CuWMoAl (F-43m, cubic) | PBEsol | room-temperature resistivity 16.9 μΩ cm
HfTiNbN3 (I4mm, tetragonal) | MACE-MPA-0 (machine-learned potential) | lowest zone-center optical phonon frequency (negative if imaginary) 92.50 cm⁻¹
Li3As (P6_3/mmc, hexagonal) | r²SCAN | average electron effective mass 0.30 m0
LaIrSi3 (I4mm, tetragonal), +2% biaxial strain in the (001) plane, other dimensions held | r²SCAN | DOS within ~0.2 eV of EF 0.316 states/eV per atom | strain-induced change in total energy 12.72 meV/atom | mean in-plane stress σ∥ (positive = tensile) 5.384 GPa
PbFCl-type BaFI | PBEsol | isotropic shear modulus μ (Hill approximation) 16.98 GPa | Young's modulus (Voigt–Reuss–Hill average) 43.61 GPa | c11 60.56 GPa | c12 24.87 GPa | c13 27.17 GPa; vs lab value: C11 55.8 GPa (sound velocities)
LaAlGe (I41md), +3.6% biaxial strain in the (001) plane | revPBE | DOS within ~0.2 eV of EF 0.305 states/eV per atom | strain-induced change in total energy 18.83 meV/atom | mean in-plane stress σ∥ (positive = tensile) 3.150 GPa
Ag, +1.5% biaxial strain in the (001) plane | CHGNet 0.3.0 (machine-learned potential) | volume per atom 18.1 A^3/atom; vs lab value: unstrained Ag (Fm-3m): volume 17.05 Å³/atom (293 K, diffraction)
matlockite-type PbFI | PBEsol | volumetric mass density 7.467 g/cc | average nearest-neighbor distance 2.803 Å | lattice parameter a 4.160 Å | length of lattice vector c 9.078 Å | mean distance d_avg of the 4 nearest atoms from the Pb site 2.538 Å; vs lab value: a = 4.23, c = 8.77 Å
HfNbC2 (R-3m), on the lattice of HfZrC2 | PBE | DOS within ~0.2 eV of EF 0.345 states/eV per atom | mean magnitude of the group velocity on the Fermi surface 5.997 10⁵ m/s
rock-salt RbH | PBE+D4 | hole conductivity effective mass (directional harmonic mean) 0.909 m0
AlB2-type NbB2 (P6/mmm, hexagonal) | PET-OMat-S (machine-learned potential) | bulk elastic modulus 263 GPa
InGa2PSb2 (I-4m2, tetragonal) | PBEsol | volume per atom 27.4 A^3/atom
hexagonal MoP | LDA | ab-plane ρ × λ 12.45 10⁻¹⁶ Ω m² | ρλ along the c-axis 8.984 10⁻¹⁶ Ω m²
CrB-type CaSi (Cmcm, orthorhombic) | PBE+D3 | volume per atom 23.1 A^3/atom; vs lab value: volume 24.22 Å³/atom (diffraction)
HfZrC (R3m, rhombohedral) | r²SCAN | volume per atom 16.8 A^3/atom
ZnSiN2 (R-3m, rhombohedral) | PBEsol on HSE06 bands+SOC (remark: doubtful) | isotropic average of the electron mobility at T = 300 K 138.6 cm²/Vs | μe in the basal plane at 300 K 134.2 cm²/Vs | electron mobility along the c axis at 300 K 147.5 cm²/Vs | mean mobility of electrons parallel to the strained plane at T = 300 K 134.2 cm²/Vs | out-of-plane electron mobility at 300 K under in-plane strain 147.5 cm²/Vs
zinc-blende AlAs (F-43m) | PBE0 | theoretical band gap 2.96 eV; vs lab value: band gap 2.13 eV (zincblende, 300 K, indirect)
α-Sn (Fd-3m, cubic), +1% biaxial strain in the (001) plane | PBE | volume per atom 37.7 A^3/atom; vs lab value: unstrained Sn (Fd-3m): volume 34.19 Å³/atom (diffraction)
SnGeSSe (R3m) | PBEsol | isotropic shear modulus μ (Hill approximation) 30.36 GPa | Young's modulus (Voigt–Reuss–Hill average) 75.52 GPa | c11 104.6 GPa | c12 25.38 GPa | c13 34.11 GPa | c33 58.48 GPa
AlCu (R-3m) | PBEsol | phonon resistivity ρph perpendicular to c at T = 300 K 5.257 μΩ cm | c-axis electron-phonon resistivity at 300 K 5.921 μΩ cm | electron-phonon coupling parameter 0.317 | conduction-electron mean free path at 300 K 15.03 nm; vs lab value: AlCu (C2/m): resistivity 11.4 μΩ cm; AlCu (body-centered orthorhombic): resistivity 11.4 μΩ cm
CsCl-type RhAl, at 6 GPa | r²SCAN | room-temperature resistivity 3.8 μΩ cm
CsCl-type MgLa | r²SCAN | electron-phonon coupling parameter 0.629 | conduction-electron mean free path at 300 K 2.908 nm
wolframite-type ScTaO4 (P2/c, monoclinic) | PET-OMAD-S (machine-learned potential) | volume per atom 11.6 A^3/atom
rock-salt PbTe (Fm-3m), +1.5% biaxial strain in the (001) plane | PBEsol (remark: without LO-TO splitting) | highest optical phonon frequency at Γ 45 cm⁻¹; vs lab value: unstrained PbTe (Fm-3m): highest zone-centre phonon 31.7 cm⁻¹ (a transverse optical mode, at 300 K)